Simulation summary

SrZnBiF [P4/nmm]
functional: N12
theoretical band gap: 0.00 eV

ZnMgO$_2$ [P3m1], uniaxial strain ε = -1.5% along [11$\bar{2}$0]
functional: r²SCAN
mean transverse strain: 0.517 %

Tl$_3$Co$_2$Mn [P4/mmm]
functional: HSEsol
net moment: 1.44 μB/atom

Sr2Hg2As3 [C2/m]
functional: r²SCAN
volume: 26.8 Å³/atom

ZnHgSeTe [Pmn2$_1$]
functional: r²SCAN
lattice constant a: 4.299 Å
lattice constant b: 8.750 Å
lattice constant c: 6.075 Å
density: 6.868 g/cm³
mean distance to the nearest neighbour: 2.570 Å
shortest distance from Hg to its first shell of neighbours: 2.687 Å

VRh$_3$As$_4$ [Pm]
functional: r²SCAN
spin polarisation near the Fermi level: -43.00 %
shear modulus (Hill average): 67.72 GPa
Young's modulus (Hill average): 176.8 GPa
largest spin moment on one atom: 1.417 μB
Poisson's ratio (Hill average): 0.305
longitudinal speed of sound in a polycrystal: 5.264 km/s

Al$_7$InN$_2$P$_6$ [Pmm2], uniaxial strain ε = -1.2% along [010]
functional: r2SCAN-L
theoretical band gap: 0.00 eV

monoclinic NbTe$_2$ [C2/m]
functional: OFR2
theoretical band gap: 0.00 eV
measured: band gap 0 eV (a metal, no gap)

Fe$_2$SrSe$_6$ [P$\bar{3}$1m], P = 0.5 GPa
functional: vdW-DF2
remark: doubtful: the cell's symmetry or starting geometry may have kept it from a lower structure
density of states within about 0.2 eV of the Fermi level: 0.793 states/eV per atom
spin polarisation near the Fermi level: -16.30 %
largest spin moment on one atom: 1.705 μB

Ga$_3$BP$_4$ [I$\bar{4}$2m]
functional: GGA-PBEsol
hole mass (harmonic mean over directions): 0.251 m_e

TaTiCo6 [Pmm2], +2% biaxial strain in the (001) plane
functional: r²SCAN
remark: doubtful
density of states within about 0.2 eV of the Fermi level: 0.792 states/eV per atom
spin polarisation near the Fermi level: -50.40 %
largest spin moment on one atom: 1.635 μB
energy relative to the unstrained cell: 10.09 meV/atom
mean in-plane stress, positive in tension: 6.543 GPa

Hf2AuAl [I4/mmm]
functional: HSE12
density of states within about 0.2 eV of the Fermi level: 0.530 states/eV per atom
mean Fermi velocity: 5.535 10⁵ m/s

Ta$_2$Mg$_2$SrO$_8$ [R3m]
functional: HSE
volume: 14.0 Å³/atom

Ni$_2$Pd$_2$TiZr$_2$As$_4$ [Pm]
functional: mTASK
reflectance at 589 nm: 51.93 %
refractive index at 589 nm: 3.613
extinction coefficient at 589 nm: 2.964
refractive index at 193 nm: 1.909
extinction coefficient at 193 nm: 1.932

Pt$_5$Pd$_3$Cr$_2$ [Pm], spin-unpolarized
functional: HSE12s
volume: 14.7 Å³/atom

NbMoHf [P4/nmm]
functional: PET-OMAD-S (machine-learned potential)
bulk modulus: 136 GPa

Ag$_6$TaSb [P4/mmm]
functional: r²SCAN
elastic constant C33: 111.3 GPa
elastic constant C44: 42.91 GPa
Poisson's ratio (Hill average): 0.401
longitudinal speed of sound in a polycrystal: 3.570 km/s
transverse speed of sound in a polycrystal: 1.454 km/s
elastic Debye temperature: 185.7 K

Yb2O2S [P-3m1], at 3 GPa
functional: HSE
remark: 4f levels left out
theoretical band gap: 4.23 eV

Ti$_2$ZrN$_3$ [I4/mmm], uniaxial strain ε = -1.5% along [110]
functional: r²SCAN
mean transverse strain: 0.324 %

MoHfSr$_2$O$_6$ [Fm$\bar{3}$m], in the Ba$_2$HfMoO$_6$ lattice
functional: r²SCAN
remark: doubtful: the cells may be in different spin or electronic states, so their differences needn't come from the stated change
density of states within about 0.2 eV of the Fermi level: 0.325 states/eV per atom

RbCsBrI [P4/mmm], uniaxial strain ε = -3% along [100]
functional: GGA-PBEsol
remark: without LO-TO splitting
top optical phonon: 89 cm-1

CaPd3B [Pm-3m]
functional: RPA@r2SCAN
remark: doubtful: it includes the strain energy of another functional's geometry
energy of formation: -0.55 eV/atom

PtCoCu6 [P4/mmm], +2.4% biaxial strain in the (001) plane
functional: GGA-PBEsol
lattice constant a: 3.722 Å
lattice constant c: 6.849 Å
density: 11.12 g/cm³
mean distance to the nearest neighbour: 2.503 Å
shortest distance from Cu to its first shell of neighbours: 2.477 Å
longest distance from Cu to its first shell of neighbours: 2.632 Å

Fe$_2$La$_2$O$_3$S$_2$ [I4/mmm], uniaxial strain ε = +1.2% along [110]
functional: r²SCAN
mean transverse strain: -0.396 %

FeLaN$_2$ [P3$_1$21]
functional: PBEsol+DMFT
theoretical band gap: 0.00 eV

Fe$_2$YS$_6$ [P$\bar{3}$1m]
functional: HSEsol
theoretical band gap: 0.00 eV

Ga$_2$Al$_2$ScN$_5$ [I$\bar{4}$m2], biaxial ε$_∥$ = +0.5%, (001) plane
functional: HSE
strain normal to the (001) plane: -0.581 %

Pd$_4$Pt$_2$NbZr [P4/mmm]
functional: TPSS
reflectance at 589 nm: 61.70 %
refractive index at 589 nm: 5.144
extinction coefficient at 589 nm: 3.997
refractive index at 193 nm: 1.094
extinction coefficient at 193 nm: 2.023

Mo$_3$Nb$_5$ [P4/mmm]
functional: BEEF-vdW
remark: doubtful: it includes the strain energy of another functional's geometry
energy of formation: -0.11 eV/atom

LuMg$_3$Te$_4$ [Cmmm]
functional: PET-OMat-S (machine-learned potential)
shear modulus (Hill average): 21.51 GPa
Young's modulus (Hill average): 55.16 GPa
Poisson's ratio (Hill average): 0.282
longitudinal speed of sound in a polycrystal: 3.526 km/s
transverse speed of sound in a polycrystal: 1.943 km/s
elastic Debye temperature: 213.3 K

ZnCdMg$_4$S$_6$ [P2/m], P = 8 GPa
functional: TASK
theoretical smallest direct gap: 3.331 eV

PtS$_2$Cl$_6$ [P$\bar{1}$]
functional: HSE06+D3(BJ)
remark: doubtful
hole mass (harmonic mean over directions): 1.773 m_e